Computed values

1. VO (space group Pmmn): r2SCAN+U volume 10 Å³ per atom [measured: VO (Fm-3m): volume 8.57 Å³/atom (diffraction)]
2. Li2SiO3 (space group C2/c): PBE energy of formation -2.3 eV per atom [measured: Li2SiO3 (orthorhombic, Cmc21): formation enthalpy -2.8493 eV/atom (298.15 K)]
3. Ba1 Se3 Ti1 (space group Cmc2$_{1}$, No. 36): r2SCAN net moment 0.0 μB per atom
4. Mg1 O7 S2 (space group P2$_{1}$/c, No. 14): r2SCAN net moment 0.0 μB per atom
5. Cs2 F6 Hg1 Pb1 (space group Fm$\bar{3}$m, No. 225): HSE06 calculated band gap 1.3 eV
6. Hg2 Sr1 (space group I4/mmm, No. 139): r2SCAN volume 28 Å³ per atom [measured: Hg2 Sr1 (P6/mmm): volume 27.13 Å³/atom (diffraction)]
7. Ga1 Li1 S1 Se1 (space group Pna2$_{1}$, No. 33): HSE06 energy of formation -1.1 eV per atom
8. H6 Sr2 Ti1 (space group P$\bar{3}$m1, No. 164): PBE net moment 0.0 μB per atom
9. Hg1 Te1 (space group P2/c, No. 13): r2SCAN+rVV10 volume 31 Å³ per atom [measured: Hg1 Te1 (F-43m): volume 33.50 Å³/atom (diffraction)]
10. Ba5Zn2ON4 (space group I4/mmm): r2SCAN net moment 0.0 μB per atom
11. P4ON6 (space group R3m): the learned potential PET-MAD, at its own relaxed structure and not DFT's volume by a learned potential 9.26 Å³ per atom, energy above rivals by a learned potential 391 meV per atom
12. LiSiAsTe (space group Pca21): HSE06 calculated band gap 2.0 eV
13. Ca1 Fe1 H8 Mg2 (space group P$\bar{3}$m1, No. 164): r2SCAN net moment 0.0 μB per atom
14. calcite-type CdCO$_{3}$: PBE0 net moment 0.0 μB per atom
15. Ac2 O2 Te1 (space group I4/mmm, No. 139): an optimally tuned hybrid (PBE-based, with a spin-orbit correction) calculated excess of the least direct gap over the band gap, by the optimally tuned hybrid 0.06 eV
16. F1 H4 P1 (space group P4/nmm, No. 129): r2SCAN+D4 energy of formation -0.5 eV per atom